Simulation summary

We ran rVV10 on Ti2PtS4Se2 (P3m1) (in the Hf2PtS4Se2 lattice) (remark: without LO-TO splitting) and found that its top zone-centre optical mode is 298 cm^-1. We ran DFT-PBEsol on BaTa2O6 (P4/mmm) (remark: without LO-TO splitting) and found that its top zone-centre optical mode is 878 cm^-1. We ran PET-OMat-S (machine-learned potential) on IrRhSn4 (P4/mmm) (remark: without LO-TO splitting) and found that its top zone-centre optical mode is 167 cm^-1. We ran DFT-r2SCAN on ordered Sn0.2Si0.8C (R3m) (remark: without LO-TO splitting) and found that its top zone-centre optical mode is 944 cm^-1. In experiments on CS2 (Cmce), the highest zone-centre phonon is 1530 cm⁻¹ (ATR infrared). We ran rVV10 on carbon disulfide (Cmce) (remark: without LO-TO splitting) and found that its top zone-centre optical mode is 1508 cm^-1. When ordered Hg0.2Zn0.8Te (R3m) (uniaxial [1-100] strain of +1.5%) is calculated with DFT-r2SCAN (remark: without LO-TO splitting), the top zone-centre optical mode is 194 cm^-1. When AuNiO2 (P63/mmc) is calculated with DFT-r2SCAN (remark: without LO-TO splitting), the top zone-centre optical mode is 614 cm^-1. When TaNbNi (Ima2) is calculated with DFT-PBEsol (remark: without LO-TO splitting), the top zone-centre optical mode is 333 cm^-1. When NiAgIn4 (P4/mmm) is calculated with DFT-PBEsol (remark: without LO-TO splitting), the top zone-centre optical mode is 188 cm^-1. When WRu3 (Pm-3m) is calculated with DFT-HSE06 (remark: without LO-TO splitting), the top zone-centre optical mode is 191 cm^-1. We ran DFT-PBEsol on Ga3AlP3Sb (R3m) (remark: without LO-TO splitting) and found that its top zone-centre optical mode is 435 cm^-1. We ran DFT-PBEsol on antiperovskite Sc3BPb (remark: without LO-TO splitting) and found that its top zone-centre optical mode is 485 cm^-1.